Computed values

At the DFT (r2SCAN) level, Ca6Sc2O9 (space group P-3m1) shows a magnetic moment per atom of 0.00 Bohr magnetons per atom. According to DFT (r2SCAN), the Fe3Co2B3(103) surface (space group I-42m) has a surface energy σ of 2.51 J m-2. At the DFT (r2SCAN) level, Y5AlTe4 (space group C2/m) shows a modulus of rigidity of 33 GPa and an E-modulus of 83 GPa. According to DFT (r2SCAN), Ta4Pt3Se6S8 (space group P-3) has a mean atomic volume of 21.8 Å³/atom. According to DFT (r2SCAN), the Hf2O2SeS(11-1) surface (space group P2_1) has a surface energy σ of 0.85 J m-2. At the DFT (r2SCAN) level, Y6Hf12Ga4N9 (space group C2/m) shows a formation enthalpy of -1.35 eV/atom. According to PBEsol ΔSCF, scaled to measurement, gadolinium aluminum garnet (Gd3Al5O12) has an estimated lowest 4f→5d absorption energy of Ce³⁺ of 2.56 eV. According to DFT (r2SCAN), the SrZnSi(10-10) surface (space group P6_3/mmc) has a surface energy σ of 0.87 J m-2.